Q: What does DFT (PBEsol) give for 2H-AlAgO2 (+1% biaxial strain in the (0001) plane)?
A: The V/N is 11 Å³ per atom.
Experimentally, unstrained AlAgO2 (P63/mmc) has a volume of 11.09 Å³/atom (diffraction).

Q: What does DFT (PBE) give for Ni3Nb [Pmmn] (-3% biaxial strain in the (001) plane)?
A: The lattice parameter a is 4.126 Å, the unit-cell edge length b is 4.959 Å, the cell parameter along the c axis is 4.686 Å, the theoretical density is 9.319 g cm⁻³, the nearest-neighbor distance averaged over all atoms is 2.473 Å and the minimum first-shell coordination distance d_min of Nb is 2.486 Å.
In the lab, Ni3Nb (Pmmn) shows a = 4.26, b = 5.116, c = 4.565 Å (diffraction, on the paper's own axes).

Task: estimate the DFT (PBEsol) result for NiPtGeSi [Pmn2_1].
Answer: DOS within ~0.2 eV of E_F 0.292 states/eV per atom

Task: estimate the r2SCAN meta-GGA result for NiHI [P6_3/mmc] (on the lattice of VHI).
Answer: maximum local spin moment 0.988 Bohr magnetons

Task: estimate the DFT (PBE) result for white tin (Sn).
Answer: lattice parameter a 5.932 Å, cell parameter along the c axis 3.227 Å, theoretical density 6.944 g cm⁻³, nearest-neighbor distance averaged over all atoms 3.074 Å, minimum first-shell coordination distance d_min of Sn 3.074 Å and longest Sn–X distance (X = first-shell neighbor) 3.227 Å
Measurements on it find a = 5.82, c = 3.18 Å (tetragonal, 293 K) and a density of 7.3 g/cm³ (white tin, 293 K).

Q: What does DFT (PBE) give for Cr2Nb2CN [P4mm] (-1.5% uniaxial strain along [100])?
A: The V/N is 11 Å³ per atom.

Task: estimate the EAM (force field) result for Ni2Fe5 [C2/m] (-2.4% biaxial strain in the (001) plane).
Answer: V/N 11 Å³ per atom

Task: estimate the PBEsol+D3(BJ) result for a two-dimensional (2D) nanosheet of ordered Cd0.5Zn0.5F2.
Answer: average in-plane Young's modulus of the sheet 46.13 N/m

Q: What does DFT (PBE) give for ordered Ga0.5Al0.5Sb [P3m1]?
A: The V/N is 30 Å³ per atom.

Task: estimate the HSE06 hybrid DFT result for ordered Hf0.5Ti0.5O2 [Cmmm].
Answer: computed minimum vertical band gap 3.747 eV

Q: What does DFT (PBE) give for ordered InTe0.5S0.5 [Cm]?
A: The effective mass of electrons is 0.31 mₑ.

Task: estimate the DFT (PBEsol) result for ZrSiC2 [P6_3mc] (remark: doubtful).
Answer: mean high-frequency relative permittivity 18.14

Q: What does DFT (PBEsol) give for PtHfS2Te2 [Cm]?
A: The DOS within ~0.4 eV of E_F is 0.263 states/eV per atom.

Q: What does r2SCAN meta-GGA give for Nb3Sc [P2/m] (-3% uniaxial strain along [100], other dimensions held)?
A: The DOS within ~0.2 eV of E_F is 1.191 states/eV per atom.

Task: estimate the PBE+U result for CrEuSi3 [P6_3mc].
Answer: V/N 17 Å³ per atom

Task: estimate the rev-vdW-DF2 result for Ge2OF2 [C2/m] (-1.5% biaxial strain in the (001) plane, other dimensions held).
Answer: elastic strain energy 1.681 meV/atom and mean in-plane normal stress in the tension-positive convention -0.614 GPa